## Ca8La8Co7PdNb8O48 [P1, no. 1]
HSE06 results
remark: the magnetic order is undecided
net magnetic moment: 0.04 μB/atom

## CsNdW2O8 [C2/c, no. 15]
r2SCAN results
remark: 4f moments left out
net magnetic moment: 0.00 μB/atom

## YRu3Si2 [P6/mmm, no. 191]
PBEsol results
net magnetic moment: 0.00 μB/atom

## AuInSe2 [I-42m, no. 121]
r2SCAN results
net magnetic moment: 0.00 μB/atom

## CsBi2CuS4 [Cmc2_1, no. 36]
r2SCAN results
net magnetic moment: 0.00 μB/atom

## LuIn24Al7N32 [P1, no. 1]
r2SCANh results
net magnetic moment: 0.00 μB/atom

## Ta6RhAu [Pm-3, no. 200]
r2SCAN results
net magnetic moment: 0.00 μB/atom

## KAuO [I4/mmm]
r2SCAN+U results
net magnetic moment: 0.00 μB/atom

## LiPH2Se2 [C2/m, no. 12]
r2SCAN+D4 results
net magnetic moment: 0.00 μB/atom

## NiGeTeO6 [P-31c, no. 163]
HSE06 results
net magnetic moment: 0.00 μB/atom

## Ba16Sc7TiMo8O48 [Fmm2]
r2SCAN+U results
net magnetic moment: 0.11 μB/atom

## NaLa16Cu15Sb32 [I-42m, no. 121]
r2SCAN results
net magnetic moment: 0.00 μB/atom

## Ba4Cu [Cmce, no. 64]
r2SCAN+rVV10 results
net magnetic moment: 0.11 μB/atom

## MgV4Ru5 [P4/mmm]
r2SCAN results
remark: the magnetic order is undecided
net magnetic moment: 0.15 μB/atom

## MnFe4SiB2 [C2/m, no. 12]
r2SCAN results
net magnetic moment: 1.44 μB/atom
experimental value: MnFe4SiB2 (alloy, tetragonal Cr5B3 type, I4/mcm): saturation moment per atom = 1.065 μB (5 K, SQUID magnetometry)

## Ti3CO [C2/c, no. 15]
r2SCAN results
net magnetic moment: 0.00 μB/atom

## YZr3N [Pm-3m, no. 221]
r2SCAN results
net magnetic moment: 0.00 μB/atom

## GdTaRu2 [P4/mmm, no. 123]
r2SCAN results
net magnetic moment: 1.74 μB/atom

## V3MoC [C2/m]
PBEsol results
net magnetic moment: 0.00 μB/atom

## SrTiV2O8 [C2/m, no. 12]
r2SCAN results
net magnetic moment: 0.00 μB/atom

## TmNiGe3 [Cmmm, no. 65]
r2SCAN results
remark: 4f moments left out
net magnetic moment: 0.00 μB/atom

## Ru3Ir5 [I-4m2, no. 119]
r2SCAN results
net magnetic moment: 0.00 μB/atom

## DySnSbO6 [P312, no. 149]
r2SCAN results
remark: 4f moments left out
net magnetic moment: 0.00 μB/atom

## Ca3TlN [Pm-3m, no. 221]
PBEsol results
net magnetic moment: 0.00 μB/atom

## V3Cr3Ge2 [R32]
r2SCAN results
remark: the magnetic order is undecided
net magnetic moment: 0.08 μB/atom

## YCuTe2 [P2/m, no. 10]
HSE06 results
net magnetic moment: 0.00 μB/atom

## CuBe7Sn8As16 [I-4, no. 82]
r2SCANh results
net magnetic moment: 0.00 μB/atom

## LaRhGe2 [Cmcm, no. 63]
r2SCAN results
net magnetic moment: 0.00 μB/atom

## ZrMoSi [Pnma, no. 62]
r2SCAN results
net magnetic moment: 0.00 μB/atom

## Ga15IrSe40 [P1, no. 1]
r2SCAN+rVV10 results
net magnetic moment: 0.00 μB/atom

## GdTl [P4/mmm, no. 123]
r2SCAN results
net magnetic moment: 0.00 μB/atom

## Hg15Cd16NiO16Se16 [P1, no. 1]
r2SCAN results
remark: the magnetic order is undecided
net magnetic moment: 0.03 μB/atom